A15 PtV3 (Pm-3n), Pb dopant on a vanadium site, 1 in every 24 substituted by DFT (PBEsol) → density of states within about 0.4 eV of the Fermi energy 1.147 states/eV per atom
cubic AlCr4W (F-43m), Sb dopant on a Cr site, 1 in every 16 substituted by hybrid DFT (HSE06) → density of states within about 0.4 eV of the Fermi energy 0.372 states/eV per atom
Ti6VMoC4 (R3m), neutral O interstitial, 24-atom cell by HSE12s → density of states within about 0.4 eV of the Fermi energy 0.511 states/eV per atom
Ag4CuIn (P3m1), neutral In vacancy, 24-atom cell by optB88-vdW → density of states within about 0.4 eV of the Fermi energy 0.313 states/eV per atom
monoclinic Al8Ni4Ca (C2/m), neutral interstitial H, supercell size: 26 atoms by DFT (LDA) → density of states within about 0.4 eV of the Fermi energy 0.321 states/eV per atom
CsCl-type AlFe by DFT (PBEsol) → density of states within about 0.4 eV of the Fermi energy 1.166 states/eV per atom, spin polarization near the Fermi level -60.45 %, largest local spin magnetic moment μ_spin 0.722 μ_B [lab value: ordered moment = 0 μB (for Fe)]
rhombohedral AgPt2Mg4 (R-3m), Cu dopant on an Ag site, 1 in every 4 substituted by TM → density of states within about 0.4 eV of the Fermi energy 0.348 states/eV per atom
tetragonal Cu2AgNi (P4/mmm), Al dopant on a Ni site, 1 in every 8 substituted by DFT (PBEsol) → density of states within about 0.4 eV of the Fermi energy 0.548 states/eV per atom
GeSiC3 (Cm) by DFT (LDA) → density of states within about 0.4 eV of the Fermi energy 0.091 states/eV per atom
monoclinic GaCo2Fe3 (C2/m) by DFT (LDA) → density of states within about 0.4 eV of the Fermi energy 0.928 states/eV per atom, spin polarization near the Fermi level -46.21 %, largest local spin magnetic moment μ_spin 2.510 μ_B
ScNi6Si6 (P-31m) by SG4 → density of states within about 0.4 eV of the Fermi energy 0.528 states/eV per atom
PuRu2Si2 (I4/mmm), Ge substituting for Si, 1 in 10 by hybrid DFT (HSE06) → density of states within about 0.4 eV of the Fermi energy 0.384 states/eV per atom, spin polarization near the Fermi level -1.38 %, net magnetic moment of the simulation cell (spin only) 25.62 μ_B, largest local spin magnetic moment μ_spin 4.857 μ_B